Compound, Space group, Case, observed, Method, Result
C₁₂H₂₀CoN₂O₁₂, "C2/m, monoclinic", at a pressure of 1 GPa, -, HLE16, net moment 0.1 μB/atom
S, "P3₂21, trigonal", at a pressure of 0.5 GPa, S (Fddd) at ambient pressure: volume = 25.32 Å³/atom (diffraction), HSE06+D3, volume 25 Å³/atom